Within HSE06 hybrid DFT, Ga6AlAs5Sb2 (R3m) is found to have a calculated largest gap near EF of 0.382 eV and a calculated HOMO-LUMO gap of 0.382 eV. Within RS-DDH, a neutral Al vacancy defect (Vac_Al) (site 6 of 6) in Al₆PAs₃Sb₂ (P3m1, no. 156) (supercell size: 48 atoms) is found to have a calculated largest gap near EF of 0.333 eV and a calculated HOMO-LUMO gap of 0.000 eV. YScIn₂N₄ (C2/m, no. 12) was studied in MS1, where its calculated largest gap near EF equals 1.503 eV and its calculated HOMO-LUMO gap equals 1.503 eV. In experiments on MoTe2 (2H), the band gap is 1.0 eV (approximate value). Within r2SCAN+rVV10, MoTe2 (P-6m2) is found to have a calculated largest gap near EF of 0.969 eV and a calculated HOMO-LUMO gap of 0.969 eV. Within DSH, a neutral In vacancy defect (Vac_In) (site 2 of 3) in ordered Sc₀.₃₇₅In₀.₃₇₅Ga₀.₂₅N (Cm, no. 8) (supercell size: 48 atoms) (remark: doubtful: the moment doesn't fit the electron count, so bands are partly filled on this k-mesh) is found to have a calculated largest gap near EF of 0.912 eV, a calculated HOMO-LUMO gap of 0.000 eV, a total magnetization of the cell of 2 μB and a maximum local spin moment of 0.600 μB. Within GW (G0W0@HSE06), ordered In₀.₂₅Ga₀.₂₅Al₀.₅N (C2/m, no. 12) is found to have a calculated largest gap near EF of 3.698 eV and a calculated HOMO-LUMO gap of 3.698 eV. A neutral S vacancy defect (Vac_S) (site 1 of 2) in TeS (P2₁2₁2₁, no. 19) (supercell size: 32 atoms) was studied in DFT-LDA, where its calculated largest gap near EF equals 0.725 eV and its calculated HOMO-LUMO gap equals 0.725 eV. Ta substituting for Ca in orthorhombic CaZrO3 (Pnma) (12.5% Ta) was studied in HSE06 hybrid DFT, where its calculated largest gap near EF equals 3.647 eV, its calculated HOMO-LUMO gap equals 1.595 eV, its total magnetization of the cell equals 1 μB and its maximum local spin moment equals 0.417 μB. HfSnPt₂Se₈ (P2/m, no. 10) was studied in HSE06+SOC, where its calculated largest gap near EF equals 0.823 eV and its calculated HOMO-LUMO gap equals 0.823 eV. Zn4Se3Te (Pmm2) was studied in PBE0, where its calculated largest gap near EF equals 2.829 eV and its calculated HOMO-LUMO gap equals 2.829 eV. In the lab, SiC (P63mc) shows a band gap of 3.2 eV (2H). Within DD-r2SCANH, 2H-SiC is found to have a calculated largest gap near EF of 3.534 eV and a calculated HOMO-LUMO gap of 3.534 eV. Within RS-DDH, a neutral Ga-on-In antisite defect (Ga_In) in ordered In₀.₄Ga₀.₄Al₀.₂N (I-4m2, no. 119) (supercell size: 50 atoms) is found to have a calculated largest gap near EF of 2.099 eV and a calculated HOMO-LUMO gap of 2.099 eV. Measurements on In0.5Ga0.5N (alloy, wurtzite, P63mc) find a band gap of 1.75 eV (film, 295 K, optical absorption). A neutral In-on-Ga antisite defect (In_Ga) in ordered In₀.₅Ga₀.₅N (R3m, no. 160) (supercell size: 28 atoms) was studied in HSE06@PBE, where its calculated largest gap near EF equals 1.143 eV and its calculated HOMO-LUMO gap equals 1.143 eV. Cd₄Zn₂S₃Te₃ (P3m1, no. 156) was studied in HSE12, where its calculated largest gap near EF equals 1.270 eV and its calculated HOMO-LUMO gap equals 1.270 eV. Experiment gives undoped Y3Al5O12 (garnet, Ia-3d) an optical gap of 6.4 eV (single crystal). A Hf-on-Y substitution (Hf_Y) in YAG (Y₃Al₅O₁₂) (Ia-3d, no. 230) (1 out of 12) was studied in HSE06 hybrid DFT, where its calculated largest gap near EF equals 5.069 eV, its calculated HOMO-LUMO gap equals 1.129 eV, its total magnetization of the cell equals 1 μB and its maximum local spin moment equals 0.371 μB. Within DFT (PBEsol), a neutral Ar interstitial in RbGeO6I (P312) (27-atom cell) is found to have a calculated largest gap near EF of 2.620 eV and a calculated HOMO-LUMO gap of 2.620 eV.